Calculated properties

cubic VNaCs₂Cl₆ (space group Fm3̄m, cubic)
functional: r²SCAN+U+rVV10
local magnetic moment on V: 1.75 μ_B

rhombohedral Mn₃CoMgO₈ (space group R3̄m, rhombohedral)
functional: r²SCAN+U
local magnetic moment on Co: -2.60 μ_B
local magnetic moment on Mn: 2.70 μ_B

monoclinic PaBa₃Na₂S₆ (space group C2/m, monoclinic)
functional: r²SCAN+rVV10
local magnetic moment on Pa: 0.94 μ_B

tetragonal ZnRb₃F₆ (space group I4/m, tetragonal)
functional: r2SCAN
local magnetic moment on Zn: 0.30 μ_B

monoclinic TiPu₂Li₃S₆ (space group C2/m, monoclinic)
functional: r2SCAN
local magnetic moment on Pu: 4.70 μ_B
local magnetic moment on Ti: 0.80 μ_B

U2N3 (space group Ia-3)
functional: r2SCAN
local magnetic moment on N: -0.10 μ_B

cubic PtPd₆Mn (space group Fm3̄m, cubic)
functional: r2SCAN
local magnetic moment on Mn: 4.29 μ_B
local magnetic moment on Pd: 0.33 μ_B
local magnetic moment on Pt: 0.41 μ_B

YCo6Zn6 (space group Immm)
functional: r2SCAN
local magnetic moment on Y: -0.11 μ_B

tetragonal ZnNi₆Ta (space group P4/mmm, tetragonal)
functional: r2SCAN
local magnetic moment on Ta: -0.04 μ_B

MnCo4Ga3 (space group Pmmm)
functional: r2SCAN
local magnetic moment on Mn: 3.34 μ_B

monoclinic MnBaCl₆ (space group C2/c, monoclinic)
functional: r²SCAN+U+rVV10
local magnetic moment on Mn: 3.15 μ_B

rhombohedral VRb₃Cs₃I₈ (space group R3̄m, rhombohedral)
functional: r²SCAN+U+rVV10
local magnetic moment on V: 2.75 μ_B

Zr2VNi4As4 (space group Pm)
functional: r2SCAN
local magnetic moment on V: 1.50 μ_B

Cs3UNp2S6 (space group C2/m)
functional: r²SCAN+rVV10
local magnetic moment on U: 2.53 μ_B
local magnetic moment on Np: 3.66 μ_B

rhombohedral IrMnS₃ (space group R3̄, rhombohedral)
functional: r2SCAN
local magnetic moment on Mn: 3.89 μ_B
local magnetic moment on Ir: -0.05 μ_B
local magnetic moment on S: -0.04 μ_B

monoclinic NpIn₂Br₆ (space group P2₁/c, monoclinic)
functional: r²SCAN+rVV10
local magnetic moment on Np: 2.98 μ_B

cubic AlIrRhHf (space group F4̄3m, cubic)
functional: r2SCAN
local magnetic moment on Rh: 0.23 μ_B
local magnetic moment on Ir: 0.12 μ_B

Fe2OsBr8 (space group C2/m)
functional: r²SCAN+U+rVV10
local magnetic moment on Fe: 3.48 μ_B
local magnetic moment on Os: -1.20 μ_B

hexagonal RuBr₃ (space group P6₃/mcm, hexagonal)
functional: r²SCAN+rVV10
local magnetic moment on Ru: 0.17 μ_B
observed: RuBr3 (BiI3-type honeycomb, R-3): ordered moment 0.74 μB (for Ru, 3 K, neutron powder diffraction)

hexagonal Cr₆ZrP₄ (space group P6̄m2, hexagonal)
functional: r2SCAN
local magnetic moment on Zr: 0.03 μ_B

Ra4NiRe2O12 (space group R-3m)
functional: r²SCAN+U
local magnetic moment on Ni: 1.75 μ_B

monoclinic PuCdLi₂Cl₈ (space group P2/m, monoclinic)
functional: r²SCAN+U
local magnetic moment on Pu: 3.86 μ_B

Sc2ZrZn6 (space group P6/mmm)
functional: r2SCAN
local magnetic moment on Sc: 0.09 μ_B
local magnetic moment on Zr: 0.34 μ_B

hexagonal CoFe₃Sc₂ (space group P6₃/mmc, hexagonal)
functional: r2SCAN
local magnetic moment on Sc: -0.65 μ_B
local magnetic moment on Fe: 2.64 μ_B
local magnetic moment on Co: 1.77 μ_B

Ag6Cu6Sb4SeS12 (space group I-43m)
functional: r2SCAN
local magnetic moment on Cu: 0.17 μ_B
local magnetic moment on S: 0.05 μ_B

cubic CuFeZrSc (space group F4̄3m, cubic)
functional: r2SCAN
local magnetic moment on Sc: -0.27 μ_B
local magnetic moment on Zr: -0.39 μ_B
local magnetic moment on Fe: 1.76 μ_B
local magnetic moment on Cu: -0.06 μ_B

tetragonal AgFeSc₂ (space group P4/mmm, tetragonal)
functional: r2SCAN
local magnetic moment on Sc: -0.33 μ_B
local magnetic moment on Fe: 2.23 μ_B

Tutton salt Cs₂Co(SO₄)₂·6H₂O
functional: r²SCAN+U
local magnetic moment on Co: 2.65 μ_B

monoclinic NiSb₂F₈·6H₂O (space group P2₁/c, monoclinic)
functional: r²SCAN+U+rVV10
local magnetic moment on Ni: 1.74 μ_B

monoclinic UMn₂Rb₂Se₆ (space group C2/m, monoclinic)
functional: r²SCAN+rVV10
local magnetic moment on Mn: 4.14 μ_B
local magnetic moment on U: 1.58 μ_B

rhombohedral Cu₃LaRb₂F₁₂ (space group R3̄m, rhombohedral)
functional: r2SCAN
local magnetic moment on Cu: 0.95 μ_B

trigonal Mg₅EuSb₄ (space group P3̄m1, trigonal)
functional: r²SCAN+rVV10
local magnetic moment on Eu: 6.90 μ_B